RhPdO₂ (R-3m) | DFT-r2SCAN | density of electronic states g(E) within roughly 0.2 eV on either side of the Fermi level 0.147 states/eV per atom | average electron speed at the Fermi level 5.769 10⁵ m/s
TiNbCu₄Al₂ (P4/mmm), ε_biax = +2% in the (001) plane | DFT-r2SCAN | density of electronic states g(E) within roughly 0.4 eV on either side of the Fermi level 0.514 states/eV per atom | spin polarisation near the Fermi level 6.46 % | maximum spin magnetic moment on a single atom 0.698 Bohr magnetons | avg. in-plane stress (+ = tension) 2.648 GPa
Pd₃Ni₃Ag₂AuGa₆ (R3) | PET-OMat-S (machine-learned potential) | compression modulus 112 GPa
NaClF6 (R-3) | DFT-PBEsol (remark: doubtful) | me* 1.83 m₀
Ag₂InBr₅ (Cmcm) | DFT-PBEsol | density 5.002 g/cc | average nearest-neighbour interatomic distance 2.659 angstrom | a-axis length 5.629 angstrom | length of lattice vector b 13.34 angstrom | lattice constant c 12.91 angstrom | mean radius of the first coordination shell around the bromine site 2.774 angstrom
Ti2PtSiGe (Immm) | PET-OMat-S (machine-learned potential) | compression modulus 151 GPa
PtPd₂Cu₉ (P4/mmm), uniaxially strained by -3% along [100] | DFT-r2SCAN | density of electronic states g(E) within roughly 0.4 eV on either side of the Fermi level 0.383 states/eV per atom | strain energy Es 2.829 meV per atom | uniaxial stress (tension positive) -2.093 GPa
D022 VPt3 (I4/mmm) | DFT-PBEsol | density of electronic states g(E) within roughly 0.2 eV on either side of the Fermi level 0.933 states/eV per atom | average electron speed at the Fermi level 3.084 10⁵ m/s | spin polarisation near the Fermi level 26.80 % | maximum spin magnetic moment on a single atom 0.506 Bohr magnetons [observed: VPt3 (phase not stated): ordered moment = 1 μB (for V, 1.7 K, atomically ordered)]
NaK₃ZrSe₂S₂ (Cmm2) | DFT-r2SCAN (remark: doubtful) | harmonic mean of the directional hole effective masses 4.297 m₀
Ag7Al (Fmmm) | DFT-PBEsol | density of electronic states g(E) within roughly 0.2 eV on either side of the Fermi level 0.283 states/eV per atom | VRH shear modulus G 30.41 GPa | E_Hill 84.11 GPa | Hill-averaged Poisson ratio 0.383 | aggregate compressional wave velocity VP 4.029 km s⁻¹ | polycrystalline transverse sound velocity 1.756 km s⁻¹
V₃CoGaTe₈ (R3m) | DFT-r2SCAN (remark: doubtful: it includes the strain energy of another functional's geometry) | enthalpy of formation -0.4 eV/atom
MoNi₉Sb₂ (P4/mmm) | MS2 (remark: doubtful: it includes the strain energy of another functional's geometry) | enthalpy of formation -0.1 eV/atom
Mg₄Rh₂PtAu (R-3m) | SevenNet-0 (machine-learned potential) | enthalpy of formation -0.6 eV/atom
ordered In₀.₅Al₀.₅BN₂ (P3m1) | DFT-PBEsol (remark: doubtful) | low-frequency dielectric constant 13
C10H6N2O4 (P-1), at 3 GPa | r2SCAN+D4 | average volume per atom 9 Å3/atom [observed: C10H6N2O4 (P-1) at ambient pressure: volume = 10.78 Å³/atom (diffraction)]
Sr₂Sc₂O₅ (P4/mmm), under biaxial strain of -2.25% in the (100) plane, other dimensions fixed | DFT-HSE06 | theoretical direct gap Eg,dir 3.572 eV | strain energy Es 11.56 meV per atom | avg. in-plane stress (+ = tension) -6.026 GPa
ordered Sc₂Ni₃Si₀.₅Ge₀.₅ (P-3m1), +1.6% strain along [11-20], no Poisson relaxation | DFT-PBEsol | density of electronic states g(E) within roughly 0.4 eV on either side of the Fermi level 0.634 states/eV per atom | strain energy Es 2.886 meV per atom | uniaxial stress (tension positive) 4.151 GPa
CrPt₉Cu₂ (P4/mmm) | HISS | magnetic moment 0.4 μ_B/atom
InSb₅Te₉ (P3m1) | PET-OMAD-S+D3(BJ) (machine-learned potential) | VRH shear modulus G 19.10 GPa | E_Hill 50.64 GPa | second-order elastic constant C11 74.81 GPa | second-order elastic constant C12 30.13 GPa | second-order elastic constant C13 40.73 GPa | second-order elastic constant C33 62.97 GPa
CaWO₃ (Imma) | DFT-PBEsol | enthalpy of formation -2.4 eV/atom
half-Heusler ErNiSb | DFT-r2SCAN | magnetic moment 1.0 μ_B/atom
Ga₄Al₂As₃P₃ (P3m1) | DFT-PBEsol (remark: doubtful) | me* 0.12 m₀
SrSn3Ti4O12 (Amm2), -1.5% uniaxial strain along [010] | DFT-r2SCAN (remark: doubtful) | me* 1.34 m₀
CdZn4O5 (I4/mmm) | SevenNet-0 (machine-learned potential) | compression modulus 167 GPa